First-principles data

r2SCAN predicts that γ-TiH (P42/mmc) has a mass density of 4.08 g/cm^3, an energy relative to competing phases of -9 meV/atom and a DOS at EF of 0.44 per eV per atom.
Boltzmann equation in PET-MAD, on a structure that the potential relaxed and DFT didn't predicts that AsIrZr (F4̄3m) (temperature: 300) has a directionally averaged lattice contribution to the thermal conductivity at 300 K (MLFF + BTE) of 8.44 W m-1 K-1, a κL along the highest-κL direction (BTE, MLIP, 300 K) of 8.44 W m-1 K-1, a min. principal κL (300 K, BTE, MLIP) of 8.44 W m-1 K-1, a MLIP-based Boltzmann-transport lattice thermal conductivity anisotropy (highest/lowest direction) at 300 K of 1.00, an isotropic average of κl at 300 K in the absence of isotopic disorder (MLFF-based Boltzmann transport calculation) of 8.55 W m-1 K-1 and a mean ratio of phonon linewidth to phonon frequency at 300 K from the Boltzmann equation with MLIP force constants of 1.0 %.
PBEsol gives KCu2S2 (I4/mmm) (wavelength: 1064, thickness: 10) a difference in reflectivity between polarization directions at a wavelength of 1064 nm of 75 points.
r2SCAN+rVV10 gives BKNa₂P₂ (C2/m) a heat of formation of -0.48 eV per atom.
PBEsol predicts that Ge₂Rh₂Yb (I4/mmm) has a room-temperature resistivity of 12.9 micro-ohm cm.
rev-vdW-DF2 gives CF₇N (R3m) a V/N of 15.7 Å³ per atom.
optB86b-vdW gives PSiTl (P3̄m1) a net magnetization of 0.00 μB/atom.
PBEsol, Reuss's bound at 300 K predicts that As₂NdNiSc (P6₃mc) has a PBEsol-calculated K_Reuss at 300 K of 102 GPa.
r2SCAN gives Br₆Cl₂Li₆Mg (Imm2) (remark: without LO-TO splitting) a highest Γ-point phonon frequency of 380 cm⁻¹.
r2SCAN predicts that In₆P₈YZn (F4̄3m) has a V/N of 25.7 Å³ per atom.
r2SCAN+rVV10 gives AgAsCl₆K₂ (I4/m) a heat of formation of -1.41 eV per atom.
r2SCAN predicts that gadolinium(III) fluoride (Fm3̄m) (remark: the magnetic order is undecided) has a maximum local magnetic moment of 6.91 μB, a spontaneous magnetization of 1.86 T and a ferromagnetic stabilization energy relative to the lowest competing magnetic order of 0.0 meV per magnetic atom. As measured, GdF3 (Pnma) has a saturation moment per atom of 1.75 μB (powder, 2 K, VSM magnetometry).
r2SCAN gives KO₄SrTa (P4/nmm) a static dielectric constant of 33.9.
r2SCAN+rVV10 gives LaOSbZn (P4/nmm) a V/N of 21.1 Å³ per atom.
r2SCAN predicts that Be₃Ti₂Zn (R3̄m) has a heat of formation of -0.25 eV per atom.
r2SCAN gives Ba₂Br₆Hg (R3̄) a net magnetization of 0.00 μB/atom.
PBEsol predicts that Li2Mo3Ir15 (R-3m) has a heat of formation of -0.21 eV per atom.
r2SCAN gives H₆LiRhSr₂ (Fm3̄m) a net magnetization of 0.00 μB/atom.
r2SCAN gives BaBeGeO₄ (P3) a compression modulus of 55 GPa.
HSE06 predicts that F₃LiRa (Pm3̄m) has a theoretical energy gap of 9.10 eV.
HSE06 predicts that CuKS₄Tb₂ (Cmcm) (remark: 4f levels left out) has a theoretical energy gap of 1.87 eV.
the Bethe-Salpeter equation (on r2SCAN's bands) gives HNa₃S (Pm3̄m) a BSE binding energy of the lowest singlet exciton of 0.695 eV, an energy of the first bright exciton relative to the lowest singlet exciton of 0.000 meV, a total oscillator strength density of the lowest-lying bright exciton of 15.61 per nm³, a first bright exciton's oscillator strength in its most strongly absorbed polarisation of 15.6 per nm³ and an E(S1) − E(T1) of 250.3 meV.
r2SCAN+rVV10 predicts that AsHgMgO₄ (P1̄) has a net magnetization of 0.00 μB/atom.
PBE gives GaZr₃ (Pnma) a mass density of 6.57 g/cm^3, an energy relative to competing phases of 89 meV/atom, an E_coh per atom of 5.57 eV per atom and a DOS at EF of 1.22 per eV per atom.